| Compound | Space group | Case | Method | Remark | Result | measured |
|---|---|---|---|---|---|---|
| PtAgPb | Imma | - | EAM (force field) | doubtful: it relaxed to a cell whose proportions differ from the given one's by over 8% | arithmetic mean of the Voigt and Reuss shear moduli 19.51 GPa; Young's modulus (Voigt–Reuss–Hill average) 54.20 GPa; νH 0.390; isotropic aggregate VP 2.783 km s⁻¹; speed of sound (shear waves, polycrystal) 1.184 km s⁻¹; Debye temperature from elastic constants 146.1 K | - |
| BeBrCl | Pbam | -2% [001] uniaxial strain | MACE-MPA-0+D3(BJ) (machine-learned potential) | - | E(ε) − E(0) 1.541 meV atom⁻¹; uniaxial stress (+ tensile, − compressive) -0.961 GPa | - |
| InGaPSb | Pmm2 | biaxial ε∥ = -1.6%, (001) plane | PBE | - | E(ε) − E(0) 3.834 meV atom⁻¹; direction-averaged in-plane stress σip (positive for tension) -1.358 GPa | - |
| NiZnSn₂ | P3̄m1 | - | PBE | - | cell length a 4.241 angstrom; cell parameter along the c axis 5.071 angstrom; density ρ 7.600 g/cm^3; mean nearest-neighbour distance 2.600 angstrom; shortest Ni nearest-neighbour distance 2.535 angstrom; longest center-to-vertex distance in the Ni coordination polyhedron 2.664 angstrom | - |
| Ta5HfC3Si3 | Cm | - | PBEsol | - | atomic volume 13.9 Å3/atom | - |
| Na₄LiBr₅ | I4/mmm | - | PBEsol | - | mh* (harmonic average over directions) 1.176 m_0; arithmetic mean of the Voigt and Reuss shear moduli 13.01 GPa; Young's modulus (Voigt–Reuss–Hill average) 32.80 GPa; stiffness matrix element C11 39.12 GPa; stiffness matrix element C12 19.98 GPa | - |
| cubic perovskite BaMoO₃ | - | - | PBE | - | νH 0.282; isotropic aggregate VP 6.563 km s⁻¹; speed of sound (shear waves, polycrystal) 3.617 km s⁻¹; Debye temperature from elastic constants 502.0 K | - |
| TiWN₂ | R3̄m | 6 GPa | r2SCAN+rVV10 | - | atomic volume 9.6 Å3/atom | - |
| AuGaS₂ | R3̄m | - | PET-OMat-S (machine-learned potential) | - | atomic volume 21.0 Å3/atom | - |
| manganese telluride | Cmcm | - | MS2 | - | near-Fermi-level density of states (DOS, window half-width ≈ 0.4 eV) 0.337 states/eV per atom; highest spin moment of any atom 3.862 Bohr magnetons | MnTe (P63/mmc): ordered moment = 4.35 μB (single crystal, for Mn, single-crystal neutron diffraction at 90 K) |
| Pr₂TiAlO₆ | R3̄ | +1% [0001] uniaxial strain | SevenNet-l3i5 (machine-learned potential) | - | atomic volume 11.7 Å3/atom | - |
| MoReS3Se | Pm | +3% biaxial strain in the (001) plane | PBE+D3(BJ) | - | atomic volume 18.4 Å3/atom | - |
| Ga₂AlP₃ | P3m1 | - | GFN1-xTB (tight binding) | - | arithmetic mean of the Voigt and Reuss shear moduli 37.64 GPa; Young's modulus (Voigt–Reuss–Hill average) 95.59 GPa; stiffness matrix element C11 126.4 GPa; stiffness matrix element C12 44.64 GPa; stiffness matrix element C13 37.27 GPa; stiffness matrix element C33 131.8 GPa | - |
| wurtzite zinc selenide | - | biaxial ε∥ = -1.5%, (0001) plane | GLLB-SC | - | calculated minimum vertical band gap 2.151 eV | unstrained ZnSe (wurtzite, P63mc): band gap = 2.83 eV (300 K, direct) |
| hexagonal FeNiGe | - | biaxial ε∥ = +0.8%, (112̄0) plane | LDA | - | near-Fermi-level density of states (DOS, window half-width ≈ 0.2 eV) 1.129 states/eV per atom; spin polarisation of the electronic states near the Fermi level -51.15 %; highest spin moment of any atom 1.555 Bohr magnetons | - |
| Hg3STe2 | P3m1 | on the lattice of Cd3STe2 | PBEsol | - | near-Fermi-level density of states (DOS, window half-width ≈ 0.2 eV) 0.062 states/eV per atom | - |
| PbSi₃C₂Ge₂ | Cmm2 | - | r2SCAN | - | cell length a 6.348 angstrom; lattice parameter b 7.907 angstrom; cell parameter along the c axis 5.372 angstrom; density ρ 5.675 g/cm^3; mean nearest-neighbour distance 2.106 angstrom | - |
| MgZnSn₂O₆ | R3 | - | PBE | - | atomic volume 11.7 Å3/atom | - |
| LaLuO₂S | P3m1 | - | SevenNet-l3i5 (machine-learned potential) | without LO-TO splitting | highest-frequency Γ mode without LO–TO splitting 678 1/cm | - |
| YAuO2 | P63/mmc | +3% biaxial strain in the (0001) plane | PBE | - | E(ε) − E(0) 14.50 meV atom⁻¹; direction-averaged in-plane stress σip (positive for tension) 4.600 GPa | - |
| Pb2GeSi | C222 | - | PBEsol | - | formation energy from the elements 0.38 eV atom⁻¹ | - |
| PtNiGeSi | Pmn2₁ | - | PBEsol | - | atomic volume 14.1 Å3/atom | - |
| hafnium oxide | P4₂/nmc | - | mBJ | - | calculated minimum vertical band gap 6.376 eV | HfO2 (monoclinic, P21/c): smallest direct gap = 5.61 eV (powder, 300 K, diffuse reflectance) |
| ScBaPI₂ | P6̄m2 | 6 GPa | rVV10 | - | atomic volume 34.4 Å3/atom | - |
| In₄Sb₃P | P4̄3m | +1.5% [110] uniaxial strain | AM05 | - | calculated energy band gap 0.00 eV | - |
| Sn₂S₂SeTe | P3m1 | +2% (0001) biaxial strain, out-of-plane dimension fixed | PBE+D3 | - | calculated energy band gap 0.00 eV | - |
| Cs4ZnCl6 | Im-3m | -1.5% uniaxial strain along [001] | HSE06@PBE | - | calculated energy band gap 5.26 eV | - |
| Ag₆InSn | P4/mmm | biaxial ε∥ = -3%, (001) plane | PBEsol | - | atomic volume 17.6 Å3/atom | - |
| InScZnO₄ | R3m | - | PBEsol | - | density ρ 5.483 g/cm^3; mean nearest-neighbour distance 2.025 angstrom; cell length a 3.392 angstrom; cell parameter along the c axis 26.36 angstrom; avg. NN distance at the Sc site (5 neighbors) 2.019 angstrom | - |
| WMo7Ir5Pt3 | Pm | +1% uniaxial strain along [001] | r2SCAN+rVV10 | - | atomic volume 14.9 Å3/atom | - |
| AgScTe2 | P4/mmm | at 1 GPa | PBEsol | - | near-Fermi-level density of states (DOS, window half-width ≈ 0.2 eV) 0.423 states/eV per atom | - |
| indium fluoride | Pm3̄m | -3.6% (001) biaxial strain, out-of-plane dimension fixed | r2SCAN | doubtful | mh* (harmonic average over directions) 0.877 m_0 | - |